DFT results

We ran PET-OMat-S (machine-learned potential) on monoclinic HfN3TiZr (space group C2/m, monoclinic) and found that its volume per atom is 11.2 A^3/atom.

When monoclinic Al2InN5Sc2 (space group C2/m, monoclinic) ((010)-plane biaxial strain: -0.5%) is calculated with PET-OMat-S (machine-learned potential), the volume per atom is 10.6 A^3/atom.

When In3BAs4 (space group Pm) (+3% uniaxial strain along [010]) is calculated with DFT-LDA, the volume per atom is 23.8 A^3/atom.

We ran GGA-PBE on rhombohedral ordered Sn0.1Ge0.7Si0.2 (space group R3m, rhombohedral) ((0001)-plane biaxial strain: -2%) and found that its volume per atom is 23.5 A^3/atom.

We ran GGA-PBE on orthorhombic Ga2In2PSb3 (space group Amm2, orthorhombic) and found that its volume per atom is 31.0 A^3/atom.

When trigonal Ag2AlCu (space group P3m1, trigonal) (2.5 GPa) is calculated with GGA-PBEsol, the volume per atom is 14.7 A^3/atom.

When hexagonal ordered Ta0.5Nb0.5C (space group P-6m2, hexagonal) is calculated with PET-OMat-S (machine-learned potential), the volume per atom is 11.7 A^3/atom.

We ran AM05 on fluorite-type CoSi2 (space group Fm-3m, cubic) and found that its volume per atom is 12.4 A^3/atom. In experiments on it, the volume is 12.87 Å³/atom (diffraction).

We ran PET-OMAD-S (machine-learned potential) on orthorhombic ordered SnS0.5Se0.5 (space group Pmm2, orthorhombic) and found that its volume per atom is 25.2 A^3/atom.

We ran GGA-PBE on SrCaRe2Bi4 (space group P4mm) and found that its volume per atom is 27.2 A^3/atom.

We ran GGA-PBEsol on trigonal CMoNZr (space group P3m1, trigonal) and found that its volume per atom is 11.4 A^3/atom.

When tetragonal ClCsFK (space group P4/mmm, tetragonal) is calculated with PET-MAD-S 1.6 (machine-learned potential), the volume per atom is 32.9 A^3/atom.

When ZrTiO4 (space group P21/m) is calculated with GGA-PBEsol, the volume per atom is 10.7 A^3/atom.

When trigonal MoS8TaW2 (space group P3m1, trigonal) (uniaxially strained by +3% along [1-100]) is calculated with r²SCAN+D3(BJ), the volume per atom is 18.6 A^3/atom.

We ran GGA-PBE on rhombohedral CSiTaW (space group R3m, rhombohedral) ((0001)-plane biaxial strain: +2%) and found that its volume per atom is 13.9 A^3/atom.

When orthorhombic Cu2In3Sn (space group Amm2, orthorhombic) (1.5 GPa) is calculated with r²SCAN, the volume per atom is 20.4 A^3/atom.